Computed values

Q: What does r2SCAN+rVV10 give for Mg3ZnTe4 (I-42m)?
A: The formation energy is -0.89 eV per atom.

Q: What does r2SCAN+rVV10 give for tetragonal LiHf4Cu2Si4P2Se2Cl (#139)?
A: The magnetic moment is 0.00 μB per atom.

Q: What does HSE06 give for tetragonal BaCaSc2O5 (#123)?
A: The formation energy is -3.29 eV per atom.

Task: estimate the r2SCAN+rVV10 result for trigonal Y2Th4SnSe12 (#162).
Answer: shear modulus 15 GPa and Young's modulus 40 GPa

Task: estimate the r2SCAN result for the (111) surface of Na3GaO2(O2) (P-1).
Answer: surface energy 0.47 J/m²

Task: estimate the r2SCAN result for monoclinic BaCuSi (#12).
Answer: volume 25.9 Å³ per atom

Task: estimate the r2SCAN+rVV10 result for tetragonal Ba3SiO5 (#140).
Answer: volume 16.4 Å³ per atom
Experiment gives it a volume of 16.62 Å³/atom (diffraction).

Task: estimate the r2SCAN result for tetragonal Mn2Ir3Au2 (#139).
Answer: volume 15.1 Å³ per atom

Q: What does r2SCAN give for orthorhombic Ca6Au2Si9 (#42)?
A: The volume is 22.0 Å³ per atom.

Q: What does r2SCAN give for Fe9GaGe2 (P63/mmc)?
A: The volume is 12.2 Å³ per atom.

Q: What does r2SCAN give for orthorhombic BaYGe (#62)?
A: The magnetic moment is 0.31 μB per atom.

Task: estimate the r2SCAN result for the (101) surface plane of tetragonal Pd2AuPb (#123).
Answer: surface energy 0.81 J/m²

Task: estimate the HSE06 result for Zn3Ga4Al3Ge3N13 (P63).
Answer: calculated least direct gap 3.33 eV and calculated band gap with spin-orbit coupling 3.32 eV

Task: estimate the r2SCAN+rVV10 result for tetragonal Ag5Bi4S9 (#139).
Answer: bulk modulus 73 GPa

Task: estimate the r2SCAN result for rhombohedral CuF3 (#167).
Answer: shear modulus 47 GPa and Young's modulus 107 GPa

Task: estimate the r2SCAN result for orthorhombic ordered Zr0.25Ti0.75O2 (#29).
Answer: shear modulus 84 GPa and Young's modulus 223 GPa